DFT results

Compound & Space group & System & Method & Remark & Volume [Å³/atom] & expt. \\
\hline
LaCo2C2 & I4/mmm & - & GGA-PBEsol & - & 11.9 & - \\
LaSb5O12 & R-3m & +1% biaxial strain in the (0001) plane & GGA-PBEsol & - & 14.3 & unstrained LaSb5O12 (R-3m): volume = 13.96 Å³/atom (293 K, diffraction) \\
SnO$_{2}$ & P6$_{3}$/mmc & - & GGA-PBEsol & - & 28.8 & SnO2 (P42/mnm): volume = 11.91 Å³/atom (diffraction) \\
PbSe & Pm$\bar{3}$m & - & rVV10 & - & 27.6 & PbSe (Fm-3m): volume = 28.67 Å³/atom (298 K, diffraction) \\
HfZr$_{5}$N$_{6}$ & C2/m & -1% biaxial strain in the (100) plane & GGA-PBEsol & - & 11.6 & - \\
MgZnO$_{2}$ & Pm & +1% biaxial strain in the (010) plane & GGA-PBE & - & 12.4 & - \\
V6AlSb & Pm-3 & -1.5% biaxial strain in the (111) plane & PET-OMat-S (machine-learned potential) & - & 14.4 & - \\
Si$_{2}$CGe & R3m & +1.5% uniaxial strain along [0001] & GFN1-xTB (tight binding) & - & 16.7 & - \\
TiZrO$_{4}$ & R$\bar{3}$m & - & rSCAN & - & 10.1 & - \\
stannite-type Cu$_{2}$HgSiTe$_{4}$ & - & - & r2SCAN+D3(BJ) & - & 27.5 & - \\
ZnPtP2 & R3m & - & PET-OMat-S (machine-learned potential) & - & 19.7 & - \\
α-Sn & Fd$\bar{3}$m & at 1 GPa & r2SCAN+D3(BJ) & - & 34.0 & Sn (Fd-3m) at ambient pressure: volume = 34.19 Å³/atom (diffraction) \\
CoHfF$_{6}$ & Fm$\bar{3}$m & - & r²SCAN & doubtful & 16.2 & - \\
GeS$_{2}$ & Ibam & - & r2SCAN+rVV10 & - & 25.5 & GeS2 (I-42d): volume = 22.88 Å³/atom (diffraction) \\
CoNi$_{2}$GeSi$_{2}$ & Pm & +3% biaxial strain in the (001) plane & GGA-PBEsol & - & 11.9 & - \\
TiMo$_{2}$PtTe$_{8}$ & Pmm2 & - & rev-vdW-DF2 & - & 25.8 & - \\